Computed values

Within GGA-PBE, bismuthinite (Bi₂S₃) [Pnma] is found to have a mean atomic volume of 27 Å³ per atom. In the lab, it shows a volume of 25.35 Å³/atom (diffraction).